* fergusonite lutetium niobate, K_i: r2SCAN, against HSE06's band edges donor ionization energy 1.12 eV, defect acceptor level above the valence band edge 4.40 eV, energy separation between the deepest defect level and the nearest band edge 1.12 eV
* O6Pb2Pt (101) in Pnnm, #58: the study of adsorption in HSE06 (starting from r2SCAN's structures) energy of adsorption of H2O from the Heyd–Scuseria–Ernzerhof (HSE06) functional -1.17 eV, energy of adsorption of NH3 from the Heyd–Scuseria–Ernzerhof (HSE06) functional -1.48 eV, HSE06 adsorption energy difference (H2O minus NH3) 0.31 eV
* Au2Sb3 (10-11) in R-3m, #166: r2SCAN+rVV10 work function φ 4.90 eV
* nickel orthosilicate spinel (310): r2SCAN meta-GGA surface energy σ 1.84 J m-2
* Al2B2BaO7 in R32, #155: r2SCAN meta-GGA degree of elongation of the equilibrium particle shape 1, flatness of the equilibrium crystal shape 1.32, relative area of the most exposed facet family in the Wulff construction 81 %, Wulff-shape surface energy Σγ_hkl A_hkl/ΣA_hkl 0.84 J m-2, formation energy of a 5-nanometer particle -2.949 eV per atom, Wulff shape sphericity Ψ 0.843
* ScNi in Pm-3m: r2SCAN meta-GGA Wulff-shape surface energy Σγ_hkl A_hkl/ΣA_hkl 1.491 J m-2, flatness of the equilibrium crystal shape 1, degree of elongation of the equilibrium particle shape 1, Wulff shape sphericity Ψ 0.94, formation energy of a 5-nanometer particle -0.280 eV per atom
* GdMgTl2 in P4/mmm: r2SCAN meta-GGA ρ 9.68 g/cm^3, energy relative to the most stable decomposition products -13 meV per atom, atomization energy per atom 2.80 eV per atom, density of states at the Fermi energy 0.35 per eV per atom
* emplectite BiCuS2, V_S^0: r2SCAN+rVV10 total magnetic moment difference (cell with one vacancy minus perfect cell) 0.00 Bohr magnetons
* Cd2P2Sr in P-3m1, #164: a search for surface states (r2SCAN+rVV10) (remark: may differ on a face or cut of like energy) calculated surface electronic gap from a semilocal exchange-correlation functional 1.24 eV
* alpha-tellurium dioxide in P4_12_12, #92: r2SCAN meta-GGA volume per atom 15.0 Å3/atom [experiment: volume 14.66 Å³/atom (diffraction)]
* CaMgZn in Amm2, #38: r2SCAN meta-GGA bulk modulus 38 GPa
* Sr2FeIrO6 in P-1, (001) surface: r2SCAN meta-GGA surface energy σ 1.36 J m-2